Computed values

formula & space group & system & measured & theory & remark & result \\
\hline
Ni(HNO3)(NO3)2 & P1 & - & - & r²SCAN+U+rVV10 & - & formation energy per atom -0.55 eV atom⁻¹ \\
CsCl-type ScCd & - & neutral vacancy on the Sc sublattice (VSc), Sc-rich & - & DFT (r2SCAN) & - & E_f 1.69 eV \\
Ga2GeO5 & P2/m & - & - & hybrid DFT (HSE06) & - & computed band gap 4.28 eV \\
Cs6Pb5InBr18 & P-1 & - & - & HSEsol & - & formation energy per atom -1.38 eV atom⁻¹ \\
NbGe2 & P6222 & - & density 8.295 g/cm³ (CrSi2 type, X-ray density) & DFT (r2SCAN) & - & theoretical density 8.15 g/cm^3; energy above the lowest-energy combination of other phases -33 meV/atom; cohesive energy Ec 5.06 eV atom⁻¹; N(EF) 0.47 per eV per atom \\
Au3AsS3 & R3c & - & - & hybrid DFT (HSE06) & - & computed band gap 2.34 eV \\
Zr3Al2O & P4132 & - & - & DFT (r2SCAN) & - & average volume per atom 16.7 Å³/atom \\
chalcopyrite copper aluminum ditelluride & - & - & - & a search for surface states (r²SCAN+rVV10) & may differ on a face or cut of like energy & computed total in-gap energy width of surface states 0.64 eV; computed band gap narrowing due to occupied surface states 0.00 eV; computed in-gap extent of unoccupied surface states below the bulk CBM 0.64 eV \\
osmium digermanide (OsGe2) & C2/m & - & - & DFT (r2SCAN) & - & bulk elastic modulus 181 GPa \\
Sc3ReC4 & Immm & - & - & DFT (r2SCAN) & - & formation energy per atom -0.53 eV atom⁻¹ \\
Pt2Cu3Sn4Sb2 & P-3m1 & - & - & DFT (r2SCAN) & - & average volume per atom 20.3 Å³/atom \\
half-Heusler MgNiBi & F-43m & - & - & DFT (r2SCAN) & - & formation energy per atom -0.21 eV atom⁻¹ \\
TaIrSn & F-43m & - & - & DFT (r2SCAN) & - & average volume per atom 19.8 Å³/atom \\
La7In3O2 & Cmmm & - & - & DFT (r2SCAN) & - & formation energy per atom -1.40 eV atom⁻¹ \\
wakefieldite (yttrium orthovanadate) & - & - & volume 13.28 Å³/atom (diffraction) & DFT (r2SCAN) & - & average volume per atom 13.3 Å³/atom \\
Nb2WB2 & P4/mbm & - & - & DFT (PBEsol) & - & formation energy per atom -0.68 eV atom⁻¹ \\